DFT results

Crystal, Symmetry, Case, Method, Remark, Result, experiment
cubic carbon, "Fd3̄m, cubic", +1.2% uniaxial strain along [111], PBEsol, without LO-TO splitting, highest zone-center phonon 1303 cm-1, "unstrained C (diamond, Fd-3m): highest zone-centre phonon 1332 cm⁻¹ (single crystal, Raman)"
tetragonal Y₃Ru₂In, "P4/mmm, tetragonal", -, HSE06, -, density of states within about 0.2 eV of the Fermi level 0.416 states/eV per atom; shear modulus (Hill average) 49.15 GPa; Young's modulus (Hill average) 125.1 GPa; elastic constant C11 182.4 GPa; elastic constant C12 44.38 GPa; elastic constant C13 62.06 GPa, -
rhombohedral Ta₂V₃Mn, "R3̄m, rhombohedral", -, AM05, -, density of states within about 0.2 eV of the Fermi level 0.467 states/eV per atom, -
monoclinic TiZrSnS₆, "Cm, monoclinic", -, DD-RSH-CAM, -, calculated band gap 1.4 eV, -
Ba2AsI, R-3m, -, PET-OMAD-S (machine-learned potential), without LO-TO splitting, highest zone-center phonon 134 cm-1, -
w-boron monoarsenide, -, at 8 GPa, r²SCAN, -, change in volume -4.941 %, -
trigonal GaAlAsSb, "P3m1, trigonal", "-3.6% biaxial strain in the (0001) plane, other dimensions held", PBEsol, -, calculated smallest direct gap 0.509 eV, -
monoclinic TiMoC, "Cm, monoclinic", -, HSEsol, -, density of states within about 0.2 eV of the Fermi level 0.308 states/eV per atom, -
orthorhombic Cs₂TlCl₃, "Immm, orthorhombic", -, LDA, -, electron effective mass 0.61 m_e, -
CaInFeF6, P312, -, PBEsol, doubtful, volume 17 Å³/atom, -
Ba2Zn2GePb, Amm2, -, HISS, -, volume 30 Å³/atom, -
CsZnAs, P63/mmc, -, MS2, -, hole mass (harmonic mean over directions) 0.109 m_e, -
orthorhombic YPdAl₂, "Cmcm, orthorhombic", -, PBEsol, -, lowest optical phonon at the zone centre (negative if imaginary) 105.1 cm⁻¹; electron-phonon coupling constant λ 0.316; electrons' mean free path at 300 K 6.922 nm, -
WC-type niobium(III) nitride, -, +4.5% shear strain between [11-20] and [1-100], PBEsol, doubtful, Drude plasma energy (mean over directions) 2.011 eV, "NbN (Fm-3m): plasma energy 7.17 eV (film, 295 K, Drude-Lorentz fit to published optical spectra)"
rhombohedral Mg₃Zn₂Se₂Te₃, "R3m, rhombohedral", +3% biaxial strain in the (10-10) plane, HSE06, -, calculated band gap 1.6 eV, -
trigonal GeAs₄STe₆, "P3̄m1, trigonal", -, LDA, -, formation energy -0.1 eV/atom, -
monoclinic Cs₂Rb₂Li₂BiSb, "Pm, monoclinic", -, WC, doubtful: it includes the strain energy of another functional's geometry, energy of mixing from CsRbLiSb and CsRbLiBi in the P21/m structure 0.224 meV/atom, -
tetragonal Ti₄AuCu, "P4/mmm, tetragonal", -, PBEsol, -, formation energy -0.2 eV/atom, -
Mo4PdSi5, P4/mmm, on the lattice of Ru4PdSi5, MS-B86bl, doubtful, density of states within about 0.2 eV of the Fermi level 0.871 states/eV per atom, -
ellisite (Tl₃AsS₃), -, -, PBEsol, -, formation energy -0.3 eV/atom, -
Hf2GaO, R3m, on the lattice of Ti2GaO, PBEsol, -, density of states within about 0.2 eV of the Fermi level 0.813 states/eV per atom; mean Fermi velocity 2.384 10⁵ m/s, -
tetragonal zinc titanium nitride, "I4̄2d, tetragonal", -, PET-OMat-S (machine-learned potential), without LO-TO splitting, highest zone-center phonon 740 cm-1, -
cubic ordered TaW₀.₅Mo₀.₅, "Fm3̄m, cubic", -, OFR2, -, volume 17 Å³/atom, -
tetragonal Ru₂CoAl₃, "P4/mmm, tetragonal", -, optB88-vdW, -, bulk modulus 195 GPa, -
monoclinic Cs₂Na₃LiAsP, "Pm, monoclinic", -, r²SCAN, -, volume 31 Å³/atom, -
tetragonal PdPtAgGa, "I4/mmm, tetragonal", -2% biaxial strain in the (001) plane, r2SCAN+D3(BJ)+SOC, -, "density of states within about 0.2 eV of the Fermi level 0.235 states/eV per atom; energy relative to the unstrained cell 6.349 meV/atom; mean in-plane stress, positive in tension -3.443 GPa", -
SiSbSe3, R-3, -, optB86b-vdW, -, volume 26 Å³/atom, -
trigonal Ra₂ZnF₆, "P3̄m1, trigonal", on the lattice of Ba2ZnF6, r²SCAN, -, mean distance to the nearest neighbour 2.177 Å; mean distance from the Ra site to its 12 nearest neighbours 2.839 Å, -
trigonal HfTi₃C₂As₂, "P3m1, trigonal", -, r²SCAN, -, density of states within about 0.2 eV of the Fermi level 0.632 states/eV per atom, -
BaTlSe6I, P-6m2, -, PBEsol, -, bulk modulus 22 GPa, -
tetragonal ZrV₂N, "P4/nmm, tetragonal", -, PBEsol, -, lowest optical phonon at the zone centre (negative if imaginary) 99.98 cm⁻¹, -
monoclinic ZnN₂, "C2/m, monoclinic", -, r²SCAN, -, volume 14 Å³/atom, -